Computed values

PET-OMAD-S (machine-learned potential) gives MoNb₄Si₃C₈ (space group P3m1, #156) a volume of 12.5 A^3/atom. EAM (force field) predicts that Fe5Pt4Ni (space group Pmmm) has a volume of 12.5 A^3/atom. LAK gives ordered LiSn₀.₅Ge₀.₅S₂ (space group Cm, #8) (-1% biaxial strain in the (100) plane) a volume of 22.2 A^3/atom. r²SCAN+rVV10 predicts that ordered Zr₀.₂₅Hf₀.₇₅S₀.₂₅Se₁.₇₅ (space group Cm, #8) has a volume of 25.0 A^3/atom. HSE06 hybrid DFT gives MgB₂Se₄ (space group I4/m, #87) a volume of 20.6 A^3/atom. DFT-LDA predicts that Cu₇Au (space group Fm3̄m, #225) has a volume of 11.9 A^3/atom. PET-MAD-S 1.6 (machine-learned potential) predicts that Nb8Mo6FeNi (space group Fmmm) has a volume of 16.2 A^3/atom. DFT (PBEsol) predicts that ordered Li₂Si₀.₅Ge₀.₅S₃ (space group Cm, #8) (+3% biaxial strain in the (001) plane) has a volume of 20.1 A^3/atom. rev-vdW-DF2 gives SnSbSe (space group Pnna) a volume of 33.4 A^3/atom. BEEF-vdW predicts that Al₂Ag₄La (space group I4/mmm, #139) has a volume of 20.2 A^3/atom. PET-MAD-S 1.6 (machine-learned potential) predicts that Cu4Ag2PdIn3Sn2 (space group Pm) has a volume of 19.4 A^3/atom. r2SCAN meta-GGA gives ordered PbS₀.₄Se₀.₂Te₀.₄ (space group I4mm, #107) a volume of 31.2 A^3/atom. rev-vdW-DF2 gives Ti4N3 (space group I4/mmm) (at 10 GPa) a volume of 10.3 A^3/atom. PET-MAD-S 1.6 (machine-learned potential) predicts that Ti₃C₂ (space group R3̄m, #166) (at 5 GPa) has a volume of 11.8 A^3/atom. HISS predicts that ZnCo₂Gd₃ (space group P4/mmm, #123) has a volume of 22.6 A^3/atom. MACE-MPA-0 (machine-learned potential) predicts that Sn₃NiCo₂La₃ (space group P6̄2m, #189) has a volume of 21.8 A^3/atom. CHGNet 0.3.0 (machine-learned potential) predicts that RbTe (space group P6̄2m, #189) (at 1 GPa) has a volume of 43.5 A^3/atom. rVV10 predicts that C7H8S (space group P21) (at 6 GPa) has a volume of 8.0 A^3/atom. SevenNet-l3i5 (machine-learned potential) predicts that Ga₂Mn₄GeC (space group P3̄m1, #164) has a volume of 12.5 A^3/atom. DFT (PBEsol) predicts that tetragonal TiBaO₃ has a volume of 12.7 A^3/atom. As measured, TiBaO3 (P4mm) has a volume of 12.86 Å³/atom (diffraction). r²SCAN+rVV10 predicts that BeSe (space group P3̄m1, #164) has a volume of 18.5 A^3/atom. DFT (PBEsol) predicts that AlIrNbLi (space group P4̄2m, #111) has a volume of 14.5 A^3/atom. SevenNet-l3i5 (machine-learned potential) predicts that ordered Mg₀.₄Hg₀.₄Zn₀.₂Te (space group I4̄m2, #119) has a volume of 34.6 A^3/atom. PET-OMat-S (machine-learned potential) gives SnAg₃ (space group P6₃/mmc, #194) a volume of 19.5 A^3/atom. Experimentally, SnAg3 (Pmmn) has a volume of 18.49 Å³/atom (diffraction).